Within DFT-r2SCAN, ordered Ba0.5Sr0.5WO4(100) (space group I-4m2) (7.8 Å thick) is found to have an electron affinity of 2.39 eV.
Ge_Si in β-ZrSi (space group Cmcm) (1/12 substitution) was studied in vdW-DF2 (remark: doubtful: it includes the strain energy of another functional's geometry), where its substitution energy equals 0.34 eV.
Cs_Ba (12-fold site) in Ba3Ti4O9 (space group R-3m) (1/6 substitution) was studied in SCAN (remark: doubtful: it includes the strain energy of another functional's geometry), where its substitution energy equals 2.09 eV.
Cd_Sb in HfPdSb (space group Pnma) (1/8 substitution) was studied in r2SCAN+SOC (remark: doubtful: it includes the strain energy of another functional's geometry), where its substitution energy equals 0.77 eV.
Within DFT-r2SCAN, In4BiP3 (space group Imma) is found to have an energy of mixing from InBi and InP in the P42/mnm structure of 59.15 meV/atom.
TaWS3Se (space group Cm) was studied in r2SCAN+D3(BJ), where its lattice constant a equals 12.52 Å, its lattice constant b equals 3.282 Å, its lattice constant c equals 5.691 Å, its density equals 7.759 g/cm³, its mean distance to the nearest neighbour equals 2.442 Å and its β of the conventional cell equals 98.77 °.
Neutral V_Sb in RhZnSb (space group F-43m) (24-atom host supercell) was studied in HISS, where its density of states within about 0.4 eV of the Fermi level equals 0.392 states/eV per atom.
Within DFT-HSE06, Ag substituting for Pd in Rh2Pd (space group P-3m1) (1 in 9) is found to have a substitution energy of 0.42 eV.
Within DFT-PBEsol, Mg5CdHg2Se8 (space group Cm) is found to have a volume of 27.1 Å³/atom.
Sb_Si in Sc2Rh5B2Si (space group P4/mbm) (1/4 substitution) was studied in DFT-r2SCAN, where its substitution energy equals 1.05 eV.
Within DFT-r2SCAN, neutral Bi_i in Y6CuBi2 (space group P31m) (27-atom host supercell) is found to have a largest shift of a host atom of 2.486 Å.
Within DFT-PBEsol, FeCo2Ni2(11-20) (space group R3m) (4.9 Å thick) is found to have a net magnetic moment of 1.54 μB/atom.
Within DFT-r2SCAN, Co7P4 (space group P-6m2) is found to have a density of states within about 0.4 eV of the Fermi level of 0.510 states/eV per atom, a spin polarisation near the Fermi level of -31.64 % and a largest spin moment on one atom of 1.532 μB.
A neutral La vacancy (8-fold site) in La3YGa4 (space group P4/mmm) (32-atom cell) was studied in DFT-HSE06, where its density of states within about 0.4 eV of the Fermi level equals 0.508 states/eV per atom.
Within TPSS, Cs2H4AsPO8 (space group C2) is found to have a mean electron effective mass of 0.60 m_e.
Zn_Fe in Zr3Fe (space group P4/mmm) (1/8 substitution) was studied in DFT-PBEsol, where its lattice constant a equals 3.203 Å, its lattice constant c equals 7.352 Å, its mean distance from the doped site to its 8 nearest neighbours equals 2.797 Å and its change in volume per atom equals 1.017 %.
Within HISS, the (001) surface of CaMgS2 (space group Cmcm) (10.9 Å film) is found to have an ionization energy of 6.16 eV.
Within DFT-HSE06, neutral V_Na (site 2 of 2) in Na2LiTlCl6 (space group R3) (40-atom host supercell) (remark: doubtful: the run may have ended in a false, metastable or unconverged electronic or spin state) is found to have a computed widest gap near the Fermi level of 3.656 eV, a computed gap between filled and empty levels of 0.000 eV and a largest spin moment on one atom of 0.078 μB.
Within DFT-PBEsol, CePdP (space group P63/mmc) (remark: doubtful: the average over energy may be far from the value at the Fermi level itself, and can even change the other way) is found to have a spin polarisation near the Fermi level of 59.88 %.
HfTa2NbN4(11-20) (space group P3m1) (4.5 Å thick) was studied in DFT-PBEsol, where its surface energy equals 2.74 J/m2.
Neutral Al_i in Zn3Al2O6 (space group R3m) (44-atom host supercell) was studied in DFT-r2SCAN, where its net spin moment of the cell equals 1 μB and its largest spin moment on one atom equals 0.086 μB.
Within DFT-HSE06, Ni_Cd in CdIn2O4 (space group I41/amd) (1/4 substitution) (remark: doubtful) is found to have a computed widest gap near the Fermi level of 1.719 eV.
Within DFT-r2SCAN, Bi_S (next to 2 Co, 1 Cr and 1 Mg) in MgCoCrS4 (space group Imma) (1/16 substitution) is found to have a computed widest gap near the Fermi level of 0.322 eV and a computed gap between filled and empty levels of 0.322 eV.
Zn_Si in Bi4Si3O12 (space group I-43d) (1/6 substitution) was studied in DFT-PBEsol, where its computed widest gap near the Fermi level equals 3.652 eV and its computed gap between filled and empty levels equals 0.000 eV. Experiment gives undoped Bi4Si3O12 (I-43d) an optical gap of 4.35 eV (single crystal, transmission cut-off wavelength).